formula; space group; case; expt.; method; remark; result
TiSiO4; Cmmm; +1.5% biaxial strain in the (010) plane, other dimensions held; -; PET-MAD-S 1.6 (machine-learned potential); without LO-TO splitting; highest zone-center phonon 841 cm-1
R8 Ge; -; -; "Ge (Fd-3m): shear modulus 55.3 GPa; Ge (cubic, Fd-3m): Poisson's ratio 0.278; Ge (diamond, Fd-3m): Young's modulus 136 GPa (isotropic polycrystal average), Knoop hardness 800 kgf/mm² (298 K)"; DFT-PBE; -; "density of states within about 0.2 eV of the Fermi level 0.137 states/eV per atom; shear modulus (Hill average) 38.81 GPa; Young's modulus (Hill average) 94.39 GPa; energy relative to the lonsdaleite structure 124.7 meV/atom; Poisson's ratio (Hill average) 0.216; Vickers hardness (empirical estimate) 5.860 GPa"
W4Se5Te3; Cm, no. 8; +2.4% (100) biaxial strain; -; SevenNet-0+D3(BJ) (machine-learned potential); -; "energy relative to the unstrained cell 13.83 meV/atom; mean in-plane stress, positive in tension 4.108 GPa"
Bi2SeTe2; -; sheet; -; DFT-PBEsol; -; lowest optical phonon at the zone centre (negative if imaginary) 39.64 cm⁻¹
9R Li; R-3m; -; "Li (Im-3m): shear modulus 4.4 GPa (Voigt-Reuss-Hill average of measured elastic constants); Li (phase not stated): Young's modulus 11.5 GPa (83 K, low reliability)"; DFT-PBEsol; -; "density of states within about 0.4 eV of the Fermi level 0.472 states/eV per atom; shear modulus (Hill average) 4.58 GPa; Young's modulus (Hill average) 12.38 GPa; elastic constant C11 20.30 GPa; elastic constant C12 14.41 GPa; elastic constant C13 6.27 GPa"
PtNiGe2; Pmc21, no. 26; -0.8% (001) biaxial strain; -; DFT-PBE; -; "lattice constant a 3.577 Å; lattice constant b 6.019 Å; lattice constant c 5.634 Å; density 10.93 g/cm³; mean distance to the nearest neighbour 2.421 Å; shortest distance from Ge to its first shell of neighbours 2.403 Å"
zinc-blende AlAs; -; ε_[001] = +1.5%, uniaxial; unstrained AlAs (F-43m): band gap 2.16 eV (approximate); HSE06@PBE; -; theoretical band gap 2.09 eV
Sr2HfTiO6; Pmm2, no. 25; -2.4% (001) biaxial strain; -; SevenNet-0 (machine-learned potential); -; volume 13.2 Å³/atom
tetragonal WO3; P4/ncc; -; -; DFT-PBEsol; doubtful: it includes the strain energy of another functional's geometry; energy relative to the P1 structure -36.76 meV/atom
YAlN2; P4/mmm; -; -; DFT-PBEsol; without LO-TO splitting; highest zone-center phonon 610 cm-1
CrWN2; Pmm2, no. 25; -; -; DFT-r2SCAN; -; "density of states within about 0.2 eV of the Fermi level 0.627 states/eV per atom; mean Fermi velocity 3.319 10⁵ m/s"
Sn2FeNbO6; Pmm2, no. 25; +1.6% strain along the [010] axis, no transverse cell relaxation; -; rev-vdW-DF2; -; magnetic moment 0.50 μB/atom
Sr3PBi; Pm-3m, no. 221; -; -; CHGNet 0.3.0 (machine-learned potential); -; "longitudinal speed of sound in a polycrystal 2.974 km/s; transverse speed of sound in a polycrystal 1.357 km/s; elastic Debye temperature 135.1 K"
Ba2TiSnO6; Pmm2; -; -; DFT-HSE06; -; theoretical band gap 3.68 eV
Ta2MoZn; Fm-3m; -; -; DFT-PBE; doubtful; "density of states at the Fermi level 0.164 states/eV per atom; mean Fermi velocity 2.481 10⁵ m/s"
Pb3ZrTi2O9; Pmm2; -; -; MACE-MPA-0 (machine-learned potential); doubtful: it relaxed to a cell whose proportions differ from the given one's by over 8%; volume 14.8 Å³/atom
ZrSSe; P3m1, no. 156; -; -; DFT (LDA); -; volume 22.8 Å³/atom
Au6CSi2; P-62m; at 12 GPa; -; DFT-PBEsol; -; density of states within about 0.2 eV of the Fermi level 0.406 states/eV per atom
TlGaTi2S6; Pmm2, no. 25; ε_[100] = -1%, uniaxial; -; DFT-PBEsol; -; volume 22.8 Å³/atom
cubic fluorite SnO2; -; -; SnO2 (P42/mnm): volume 11.91 Å³/atom (diffraction); MS2; -; volume 10.8 Å³/atom
vaterite CaCO3 (Ama2 model); -; +1% (001) biaxial strain; -; DFT-PBE; doubtful; electron effective mass 1.86 m_e
GaN; P63/mmc, no. 194; -; GaN (wurtzite, P63mc): density 6.15 g/cm³ (300 K); rev-vdW-DF2; -; "density 4.433 g/cm³; mean distance to the nearest neighbour 1.851 Å; lattice constant a 3.206 Å; mean distance from the Ga site to its 3 nearest neighbours 1.851 Å"
Sr3WV2O9; P63/mmc, no. 194; -; -; PBE+U; -; magnetic moment 0.00 μB/atom
RbTaF3; Pm-3m, no. 221; cell parameters taken from RbVF3; -; MACE-MPA-0 (machine-learned potential); -; bulk modulus 46 GPa
Mn4N; Pm-3m, no. 221; -2.4% (111) biaxial strain; -; DFT-PBE; doubtful: it includes the strain energy of another functional's geometry; energy relative to the unstrained cell 42.19 meV/atom
Y3Sc2GaN6; P3m1, no. 156; +1.6% (11-20) biaxial strain; -; DFT-HSE06; -; theoretical smallest direct gap 1.793 eV
RbCuScN2; P-4m2, no. 115; ε_[100] = +1%, uniaxial; -; DFT-PBEsol; -; "density of states within about 0.2 eV of the Fermi level 0.690 states/eV per atom; largest spin moment on one atom 0.000 μB"
Ga5AlN6; P31m, no. 157; -; -; PET-OMat-S (machine-learned potential); -; volume 11.6 Å³/atom
Mo3Co3Ge2Si; P-6; -; -; MACE-MPA-0 (machine-learned potential); -; volume 13.0 Å³/atom
Y2HfGeO7; Cm, no. 8; at p = 7.5 GPa; -; r2SCAN+rVV10; -; electron effective mass 0.60 m_e
ScAlO3; R-3c; at 5 GPa; ScAlO3 (Pnma) at ambient pressure: volume 9.30 Å³/atom (293 K, diffraction); PET-OMat-S (machine-learned potential); -; volume 9.5 Å³/atom
alpha-PbO2-type GeO2; Pbcn; -; -; DFT-PBE; -; electron effective mass 0.22 m_e